| crystal | space group | case | method | remark | result | experimental value |
|---|---|---|---|---|---|---|
| ordered HfPtZn₀.₅Hg₀.₅ | C2/m | ε_biax = +1.6% in the (001) plane, all other strains zero | SevenNet-l3i5 (machine-learned potential) | - | energy relative to the unstrained structure 8.451 meV/atom; avg. in-plane stress (+ = tension) 4.447 GPa | - |
| Ba2BeN2 | I4/mmm | +1.5% uniaxial strain along [100], other dimensions held | PBEsol+D3(BJ) | without LO-TO splitting | highest optical phonon frequency at Γ 1198 cm⁻¹ | - |
| wurtzite beryllium selenide | - | ε_biax = +3% in the (112̄0) plane, all other strains zero | WC | - | energy relative to the unstrained structure 17.06 meV/atom; avg. in-plane stress (+ = tension) 5.285 GPa | - |
| K4Na2Li2Te3Se | Fmm2 | - | optB88-vdW | - | energy of mixing ΔE_mix (reference states: K₂NaLiTe₂ and K₂NaLiSe₂, both in space group P4̄m2) 7.557 meV/atom | - |
| Y₂ZrZn | P4mm | - | r2SCAN+SOC | - | enthalpy of formation -0.10 eV atom⁻¹ | - |
| Mg₂SiGe₂ | Cm | - | PET-OMat-S (machine-learned potential) | doubtful: it relaxed to a cell whose proportions differ from the given one's by over 8% | polycrystalline shear modulus in the Voigt-Reuss-Hill approximation 12.28 GPa; aggregate Young's modulus Y (VRH) 34.04 GPa; νH 0.387; isotropic aggregate VP 4.404 km s⁻¹; transverse wave speed cT in a polycrystalline solid 1.895 km s⁻¹; ΘD (elastic) 229.0 K | - |
| Ti₃Se₅S | P31m | - | r2SCAN+D3(BJ) | - | density of states N(E) averaged over approximately EF ± 0.4 eV 0.291 states/eV per atom; maximum zone-centre vibrational frequency of the computational cell 338.8 cm⁻¹; energy of mixing ΔE_mix (reference states: TiSe₂ and TiS₂, both in space group P3̄m1) 0.774 meV/atom | - |
| BaZrAs₂O₈ | C2/m | - | GGA-PBEsol | - | calculated band-gap energy 3.62 eV | - |
| ordered MgSi₀.₅Ge₀.₅Bi₂ | I4̄ | - | GGA-PBEsol | - | bulk modulus B0 37 GPa | - |
| OsSi₄P₄ | P1 | uniaxial ε_[010] = +3%, ε⊥ = 0 | r²SCAN | - | calculated smallest direct gap 2.074 eV | - |
| ordered Cd₀.₂₅Zn₀.₇₅S₀.₅Se₀.₅ | Amm2 | - | DFT-LDA | - | mean atomic volume 21.5 A^3/atom | - |
| alpha-elemental nitrogen | Pa3̄ | P = 2 GPa | HSE06+D3 | - | calculated band-gap energy 9.12 eV | N2 (Pa-3): optical gap = 8.5 eV (film, 6 K, VUV absorption) |
| LaPdMnGe₂ | I4̄m2 | - | HSE | - | transverse wave speed cT in a polycrystalline solid 2.750 km s⁻¹; ΘD (elastic) 336.5 K | - |
| MgPb₃SnS₅ | R3m | uniaxial strain ε = -3.6% along [0001] | r²SCAN | without LO-TO splitting | highest optical phonon frequency at Γ 280 cm⁻¹ | - |
| MgCd₂Se₂Te | Imm2 | - | GGA-PBEsol | - | unit-cell parameter a 4.375 Å; unit-cell parameter b 13.11 Å; lattice parameter c 6.174 Å; crystallographic density Dx 5.015 g cm⁻³; mean distance to the closest neighbouring atom 2.625 Å; average distance between Se and its 4 nearest neighbours 2.627 Å | - |
| LiCaAs | P6̄m2 | - | LDA (VWN)+SOC | doubtful: the gap is so narrow that the bands may be inverted | effective mass of electrons 0.59 mₑ | - |